Computed values

crystal & symmetry & system & method & remark & refractive index n & birefringence & experiment \\
\hline
scheelite CaWO$_4$ & - & at the r2SCAN geometry & r2SCAN with independent particles and G0W0's gap, at 589 nm & - & 1.95 & 0.0417 & refractive index 1.918 (scheelite, at 589 nm), size of the birefringence 0.017 (scheelite, at 589 nm) \\
BaNd2ZnO5 & I4/mcm & - & PBE0 & of the electrons alone, at long wavelengths & 2.03 & 0.0160 & - \\
ReO3-type ScF$_3$ & - & - & PBE0 & of the electrons alone, at long wavelengths & 1.42 & 0.000 & refractive index 1.4 (single crystal, refractometry at 589 nm) \\
nantokite (CuCl) & - & using r2SCAN+D4 cell and atomic positions & r2SCAN & of the electrons alone, at long wavelengths & 2.13 & 0.000 & refractive index 1.9245 (cubic, at 10000 nm, 298 K) \\
scheelite-type PbWO$_4$ & - & - & r2SCAN0 & of the electrons alone, at long wavelengths & 2.05 & 0.0516 & refractive index 2.3 (single crystal), size of the birefringence 0.08 (stolzite, at 589 nm) \\
ordered scheelite-type Bi$_3$FeMo$_2$O$_{12}$ & - & - & revPBE & of the electrons alone, at long wavelengths & 2.40 & 0.194 & - \\
rock-salt AgCl & Fm$\bar{3}$m & - & r2SCANh & of the electrons alone, at long wavelengths & 2.05 & 0.000 & refractive index 2.071 (at 589.3 nm) \\
Na2WO4 & Fd-3m & - & PBEsol & of the electrons alone, at long wavelengths & 1.69 & 0.000 & refractive index 1.679 (powder, at 589 nm, grain immersion) \\
Bi12GeO20 & I23 & - & HSE06 & of the electrons alone, at long wavelengths & 2.29 & 0.000 & refractive index 2.548 (single crystal, at 632.8 nm) \\
monoclinic BaTi$_5$O$_{11}$ & P2$_1$/c & - & r2SCAN+D3 & of the electrons alone, at long wavelengths & 2.33 & 0.0713 & - \\
stibiocolumbite (NbSbO$_4$) & - & - & revPBE+D3 & of the electrons alone, at long wavelengths & 2.50 & 0.0798 & refractive index 2.42 (stibiocolumbite, at 589 nm, least principal value) \\
spinel CoCr2O4 & Fd-3m & - & revPBE+D3 & D3 may have made this false; of the electrons alone, at long wavelengths & 3.22 & 0.000 & - \\
1T-ZrS$_2$ & - & - & r2SCANh & of the electrons alone, at long wavelengths & 2.62 & 0.829 & refractive index 1.74 (along c) \\
Ni3(BO3)2 & Pnnm & on the r2SCAN+D3 structure & HSE06 & on the structure from r²SCAN+D3, of the electrons alone, at long wavelengths & 1.90 & 0.0577 & - \\
CsCl-type CsBr & Pm-3m & - & HSE06 & of the electrons alone, at long wavelengths & 1.67 & 0.000 & refractive index 1.67 (infrared optical material) \\
rock-salt CsF & Fm$\bar{3}$m & at the r2SCAN geometry & HSE06 & on the structure from r²SCAN, of the electrons alone, at long wavelengths & 1.49 & 0.000 & refractive index 1.469 (extrapolated to infinite wavelength, coordination number 6) \\